{"compound": "orthorhombic Pb₂O₃", "space_group": "#63", "method": "r2SCAN+rVV10", "remark": "doubtful: it includes the strain energy of another functional's geometry", "energy of formation [eV per atom]": -1.24, "lab value": "Pb2O3 (P21/c): formation enthalpy = -491.7 kJ/mol (298 K)"}
{"compound": "hexagonal AlB₃N₄", "space_group": "#187", "system": "under 1 GPa", "method": "PBE+D3(BJ)", "volume [Å³ per atom]": 10.3}
{"compound": "rhombohedral Al₃In₂Sb₅", "space_group": "#160", "method": "PBE", "volume [Å³ per atom]": 32.9}
{"compound": "MgCu3O4", "space_group": "P-43m", "system": "at 12 GPa", "method": "CHGNet 0.3.0 (machine-learned potential)", "volume [Å³ per atom]": 10.9}
{"compound": "cubic TlScCs₂Cl₆", "space_group": "#225", "system": "(001) biaxial strain, ε = +0.8%", "method": "PBEsol", "density [g/cm³]": 3.651, "mean distance to the nearest neighbour [Å]": 2.807, "shortest distance from Sc to its first shell of neighbours [Å]": 2.465, "longest distance from Sc to its first shell of neighbours [Å]": 2.479, "strain normal to the (001) plane [%]": -0.243}
{"compound": "orthorhombic MoWNb₂Se₈", "space_group": "#44", "method": "PBE+D3(BJ)", "lattice constant a [Å]": 3.349, "lattice constant b [Å]": 25.25, "lattice constant c [Å]": 5.801, "density [g/cm³]": 7.427, "mean distance to the nearest neighbour [Å]": 2.561}
{"compound": "monoclinic PtTi₆ZrSi₈", "space_group": "#6", "system": "under 7.5 GPa", "method": "TPSS", "density of states within about 0.4 eV of the Fermi level [states/eV per atom]": 0.488}
{"compound": "trigonal Zn₃Mg₃S₅Se", "space_group": "#156", "method": "LDA", "calculated band gap [eV]": 1.63}
{"compound": "NbTi3Si3Ge", "space_group": "Pm", "method": "PBE", "remark": "doubtful: it includes the strain energy of another functional's geometry", "energy of formation [eV per atom]": -0.45}
{"compound": "monoclinic AlGaSb₂", "space_group": "#8", "system": "(001) biaxial strain, ε = +0.8%", "method": "LDA", "calculated band gap [eV]": 0.22}
{"compound": "monoclinic InS", "space_group": "#12", "system": "(010) biaxial strain, ε = +2%", "method": "PBE+D3(BJ)", "volume [Å³ per atom]": 23.6, "lab value": "unstrained InS (Pnnm): volume = 23.29 Å³/atom (diffraction)"}
{"compound": "orthorhombic TiHfN", "space_group": "#65", "system": "(001) biaxial strain, ε = +3%", "method": "PET-MAD-S 1.6 (machine-learned potential)", "energy relative to the unstrained cell [meV/atom]": 29.31, "mean in-plane stress, positive in tension [GPa]": 10.78}